Simulation summary

Calculations on Cs2Au2ICl5 in I4mm with r2SCAN+rVV10 yield a D_calc of 5.07 g/cm3, an energy relative to competing phases of 27 meV per atom and an E_coh per atom of 2.93 eV atom⁻¹.
Calculations on CuCrO2 in R-3m with r2SCAN yield a D_calc of 5.66 g/cm3, an energy relative to competing phases of -49 meV per atom and an E_coh per atom of 5.03 eV atom⁻¹.
With r2SCAN, we obtain for LiNbO3-type NiTiO₃ a maximum local moment m_max of 1.59 μB, a μ_0M_s of 0.00 T and a lowest energy among non-FM spin configurations, referenced to FM of -14 meV per magnetic atom. Experimentally, NiTiO3 (R-3) has an ordered moment of 2.25 μB (powder, for Ni, neutron diffraction) and a saturation moment per atom of 0.446 μB (in a saturating field, 1.5 K, pulsed-field magnetisation).
With r2SCAN+U, we obtain for triclinic Ni₉O₁₀ in P1̄, triclinic a maximum local moment m_max of 1.66 μB and a lowest energy among non-FM spin configurations, referenced to FM of -67.3 meV per magnetic atom.
Calculations on trigonal EuMg₂As₂ in P3̄m1, trigonal with PBE yield a cell volume per atom of 24 Å³ per atom.
With HSE06, we obtain for K2C2 in I41/acd a calculated minimum vertical gap between the valence and conduction bands of 4.55 eV.
Calculations on cubic NaGaO₂ in Fd3̄m, cubic with r2SCAN yield a D_calc of 5.18 g/cm3, an energy relative to competing phases of 58 meV per atom and an E_coh per atom of 4.40 eV atom⁻¹. When NaGaO2 (β-NaFeO2 type, Pna21) is measured, the density is 3.91 g/cm³.
With r2SCAN, we obtain for rhombohedral ScMnCoNi₃ in R3m, rhombohedral a net magnetic moment μ of 1.2 μB/atom.
With r2SCAN, we obtain for rhombohedral Zn₂Mn₃O₈ in R3̄m, rhombohedral a cell volume per atom of 10 Å³ per atom.
Calculations on cubic Cs₄BaU₃O₁₂ in Im3̄, cubic with HSE06 yield a calculated minimum vertical gap between the valence and conduction bands of 3.99 eV.
Calculations on trigonal NaLiGeF₆ in P3̄1c, trigonal with r2SCANh yield a calculated E_gap of 8.7 eV.
Calculations on hexagonal LaRhP in P6₃/mmc, hexagonal with r2SCAN yield a D_calc of 7.31 g/cm3, an energy relative to competing phases of 20 meV per atom, an E_coh per atom of 5.63 eV atom⁻¹ and a DOS(E_F) of 0.77 per eV per atom.